formula	space group	method	bulk modulus [GPa]	observed
szomolnokite (FeSO4·H2O)	-	revPBE	39	bulk modulus = 45 GPa (high-pressure diffraction)
FeGeH6O6	No. 1	r2SCANh	85	FeGeH6O6 (tetragonal stottite, P42/n): bulk modulus = 78.4 GPa (single crystal, 300 K, high-pressure single-crystal X-ray diffraction)
monoclinic ZrO2	P21/c	PBEsol	183	bulk modulus = 187 GPa (single crystal, average of single-crystal elastic constants from Brillouin scattering)
lead chromium oxide (PbCrO4)	No. 14	r2SCAN0	46	bulk modulus = 57 GPa (powder, 295 K, X-ray diffraction in a diamond cell)
B1 MgS	-	rev-vdW-DF2	76	bulk modulus = 78.9 GPa (powder, high-pressure equation of state)
pyrite-type PtSb2	-	HSE06	124	-
SmScO3	Pnma	r2SCAN+D3	181	-
spinel ZnGa2O4	Fd-3m	PET-OMat, Reuss's bound at 300 K, on a structure that the potential relaxed and DFT didn't	159	bulk modulus = 233 GPa (spinel)
barium ruthenium oxide (Ba4Ru3O10)	No. 64	HSEsol	118	bulk modulus = 113.3 GPa (X-ray diffraction to 5.4 GPa)
N2OSi2	No. 36	r2SCAN+rVV10	126	-
LiCrGe2O6	P21/c	rev-vdW-DF2	106	-
bismuthinite (Bi2S3)	Pnma	vdW-DF3-opt2, under hydrostatic pressure	37	bulk modulus = 36.6 GPa (pressure-volume equation of state)
niobium selenide (NbSe3)	No. 11	PBE	17	-
chalcopyrite CuInTe2	-	r2SCAN+D3	52	bulk modulus = 36 GPa (chalcopyrite)
zinc-blende ClCu	-	r2SCAN+D4	60	bulk modulus = 40 GPa (cubic ZnS type, mean cation polyhedral modulus, equals crystal's by symmetry)
wolframite-type MgWO4	P2/c	HSEsol	154	bulk modulus = 160 GPa (wolframite, powder, high-pressure x-ray diffraction)